Calculated properties

| Compound | Symmetry | Functional | Remark | Formation energy [eV per atom] | observed |
|---|---|---|---|---|---|
| palladium nickel silicide (Pd<sub>3</sub>NiSi<sub>2</sub>) | P-4m2 | SCAN+rVV10 | - | -0.60 | - |
| Ge<sub>2</sub>Si<sub>5</sub>C | Pmm2 | LDA | doubtful: it includes the strain energy of another functional's geometry | 0.19 | - |
| Nb3N | P-6m2 | PET-MAD-S 1.6 (machine-learned potential) | - | -0.54 | - |
| ordered Sn<sub>0.25</sub>Ge<sub>0.75</sub> | Imm2 | vdW-DF3-opt1 | - | 0.07 | - |
| W-Ta-Al compound W<sub>5</sub>TaAl<sub>2</sub> | P-4m2 | WC | doubtful: it includes the strain energy of another functional's geometry | -0.13 | - |
| hafnium tin vanadium oxide (Hf<sub>2</sub>SnVO<sub>8</sub>) | Cmm2 | WC | doubtful: it includes the strain energy of another functional's geometry | -2.80 | - |
| zirconium carbide (Zr<sub>3</sub>C) | Immm | r2SCAN | - | -0.50 | - |
| Ir-Zn-Al-Ga compound Ir<sub>6</sub>Zn<sub>3</sub>Al<sub>2</sub>Ga | Immm | SevenNet-l3i5 (machine-learned potential) | - | -0.52 | - |
| potassium lithium titanium selenide (K<sub>2</sub>Li<sub>2</sub>TiSe<sub>4</sub>) | C222 | SevenNet-0 (machine-learned potential) | - | -1.29 | - |
| Nb-Ni compound NbNi<sub>3</sub> | P6<sub>3</sub>/mmc | LDA | doubtful: it includes the strain energy of another functional's geometry | -0.33 | NbNi3 (Pmmn): formation enthalpy -130 kJ/mol, or -0.33 eV per atom (give or take 0.049, by calorimetry) |
| Mg3Te2Se | Immm | r2SCAN+D3(BJ) | - | -1.14 | - |
| GaGeSb | P-3m1 | PBEsol | - | -0.01 | - |